1. Hf₃Ni₂Si₃ [Cmcm, orthorhombic], under biaxial strain of +2% in the (001) plane, other dimensions fixed: MACE-MPA-0 (machine-learned potential) energy relative to the unstrained cell 13.54 meV/atom, mean in-plane stress, positive in tension 6.747 GPa
2. AlIn₂N₅Y₂ [Imm2, orthorhombic]: PBE lattice constant a 3.303 Å, lattice constant b 4.794 Å, lattice constant c 16.35 Å, density 6.469 g/cm³, mean distance to the nearest neighbour 2.271 Å, shortest distance from In to its first shell of neighbours 2.263 Å
3. HfN₄Nb₂Zr [P2/m, monoclinic]: PET-OMat-S (machine-learned potential) volume 11.4 Å³ per atom
4. H₂NbSc [Pmmm, orthorhombic], (100)-plane biaxial strain: +3.6%: PBE longest distance from Sc to its first shell of neighbours 2.065 Å, strain normal to the (100) plane -1.751 %
5. C₂MoTa [P4/mmm, tetragonal]: PET-MAD-S 1.6 (machine-learned potential) volume 10.7 Å³ per atom
6. B₂NSb [P3m1, trigonal]: LDA density of states within about 0.4 eV of the Fermi level 0.222 states/eV per atom
7. Ag₂AuCu₃Sn₂ [Pm, monoclinic]: PBEsol density of states within about 0.2 eV of the Fermi level 0.272 states/eV per atom
8. Pb₂Pd [I4/mcm, tetragonal]: PBE volume 24.2 Å³ per atom; vs lab value: volume 22.95 Å³/atom (diffraction)
9. In2Ga2PSb3 [Amm2]: PBE+D3 volume 29.8 Å³ per atom
10. CdSnAs₂ (cadmium tin arsenide) [P3m1, trigonal], at 2 gigapascals: PBE+D3 computed band gap 0.00 eV; vs lab value: CdSnAs2 (chalcopyrite, I-42d) at ambient pressure: band gap 0.26 eV
11. GeN₈Si₄Zr [I-4, tetragonal], under biaxial strain of +1.6% in the (001) plane, other dimensions fixed: PBE energy relative to the unstrained cell 8.520 meV/atom, mean in-plane stress, positive in tension 7.601 GPa
12. Ba₂FeO₆W [Fm-3m, cubic], (001)-plane biaxial strain: -1%: CHGNet 0.3.0 (machine-learned potential) volume 14.2 Å³ per atom; vs lab value: unstrained Ba2FeO6W (Fm-3m): volume 13.46 Å³/atom (diffraction)